- molybdenum mononitride (space group No. 194), (11-20) biaxial strain, ε∥ = -1.5%, ε⊥ = 0: PBEsol DOS near EF (about ±0.2 eV) 0.361 states/eV per atom, E_strained − E_unstrained 13.67 meV atom⁻¹, average in-plane stress (tensile positive) -15.47 GPa
- CsUAuTe₃ (space group No. 63): r2SCAN (remark: doubtful: the cells may be in different spin or electronic states, so their differences needn't come from the stated change) highest spin moment of any atom 2.245 μ_B
- Tl₂YBiS₄ (space group No. 10): PET-OMAD-S (machine-learned potential) bulk modulus B0 47 GPa
- Na₂MgZrSeS₃ (space group No. 6): PET-MAD-S 1.6 (machine-learned potential) formation energy per atom -1.68 eV atom⁻¹
- Ba2Cu2BiSb (space group P-4m2): SevenNet-0 (machine-learned potential) formation energy per atom -0.47 eV atom⁻¹
- L12 FePd₃, P = 5 GPa: r2SCAN-L net magnetic moment μ 1.07 Bohr magnetons per atom [experimental value: FePd3 (Pm-3m) at ambient pressure: saturation moment per atom = 1.09 μB (experimental moment per formula unit)]
- rock-salt gallium telluride: LDA elastic tensor component C44 17.79 GPa, Poisson's ratio (Voigt–Reuss–Hill average) 0.321, longitudinal sound velocity vl (polycrystalline) 3.721 km s⁻¹, polycrystalline transverse sound velocity 1.911 km s⁻¹, elastic-constant Debye temperature TD 221.8 K [experimental value: GaTe (monoclinic, C2/m): Debye temperature = 158 K]
- TaTi₂Se₄Te₂ (space group No. 156), (0001) plane strained biaxially by -1%: rev-vdW-DF2 E_strained − E_unstrained 2.111 meV atom⁻¹, average in-plane stress (tensile positive) -1.186 GPa
- C6H2Cl2O4 (space group P21/c): PBEsol+D3(BJ) calculated E_gap 0.52 eV
- dibarium trisilicate (space group No. 12): HSE06 formation energy per atom -2.85 eV atom⁻¹ [experimental value: Ba2Si3O8 (P21/c): formation enthalpy = -4194 kJ/mol (298 K, calorimetry)]
- yttrium disulfide (space group No. 12): PBEsol orientationally averaged effective hole mass (harmonic average) 1.066 m_e, shear modulus (VRH average) 30.34 GPa, VRH-averaged elastic modulus E 80.45 GPa, Poisson's ratio (Voigt–Reuss–Hill average) 0.326, longitudinal sound velocity vl (polycrystalline) 5.540 km s⁻¹
- scandium(III) sulfide (space group No. 70), (001) plane strained biaxially by +2.4%: HSE06 (remark: doubtful) CBM effective mass 0.49 m_e
- Mg₂CdS₂Te (space group No. 36): PET-OMat-S (machine-learned potential) bulk modulus B0 47 GPa
- NiPtSe₂ (space group No. 58), fixed NiPdSe₂ cell: vdW-DF2 calculated E_gap 0.00 eV
- LaCoNb2O7Cl (space group P4/mmm): PBEsol net magnetic moment μ 0.25 Bohr magnetons per atom
- ordered Mg₀.₂₅Cd₀.₂₅Hg₀.₅Te (space group No. 25): SCAN+rVV10 average volume per atom 33.8 A^3/atom
- Cd4S2SeTe (space group R3m): PBEsol formation energy per atom -0.43 eV atom⁻¹
- Lu₂Co₃NiSi₄ (space group No. 24): HSE06 (remark: doubtful: it includes the strain energy of another functional's geometry) energy difference ΔE with respect to the C222 ordered configuration 0.853 meV atom⁻¹
- Cd₂Zn₄S₅Te (space group No. 143): GW (G₀W₀@HSE06) calculated direct gap Eg,dir 3.073 eV
- Mn₂FeAs (space group No. 216), (110) plane strained biaxially by +3%: BEEF-vdW (remark: doubtful) calculated E_gap 0.00 eV
- chalcopyrite silver aluminum sulfide (space group No. 122), [110]–[001] shear strain: +1.5%: HSE06 calculated direct gap Eg,dir 3.180 eV, E_strained − E_unstrained -0.102 meV atom⁻¹, σ_shear 0.419 GPa [experimental value: unstrained AgAlS2 (chalcopyrite, I-42d): band gap = 3.13 eV]
- InGa₄N₂As₃ (space group No. 160): PET-OMat-S (machine-learned potential) lowest optical phonon frequency at Γ (imaginary shown as negative) 28.07 cm^-1
- LuFeGe₂ (space group No. 63), (001) plane strained biaxially by -4.5%: vdW-DF2 DOS near EF (about ±0.2 eV) 0.828 states/eV per atom
- C₁₄H₁₄N₄O₆ (space group No. 2): HSE06+D3(BJ) calculated direct gap Eg,dir 3.492 eV